Calculated properties

When Sc3In3Al2N8 (space group P3m1) is calculated with GW (G0W0 from r2SCAN), the calculated largest gap near EF is 2.697 eV and the calculated energy of the lowest unoccupied state relative to the highest occupied state is 2.697 eV.
Experimentally, NiTa2O6 (P42/mnm) has an ordered moment of 1.6 μB (for Ni, 1.5 K, neutron powder diffraction). We ran DD-RSH-CAM on NiTa2O6 (space group P42/mnm) and found that its calculated largest gap near EF is 5.106 eV, its calculated energy of the lowest unoccupied state relative to the highest occupied state is 5.106 eV and its maximum local spin moment is 1.852 Bohr magnetons.
We ran PBEsol on Ga7SeN8 (space group No. 8) (two dopants in close proximity) and found that its calculated largest gap near EF is 1.353 eV and its calculated energy of the lowest unoccupied state relative to the highest occupied state is 1.353 eV.
When Ag2CdSiSe2Te2 (space group No. 5) is calculated with r2SCAN, the calculated largest gap near EF is 0.771 eV and the calculated energy of the lowest unoccupied state relative to the highest occupied state is 0.771 eV.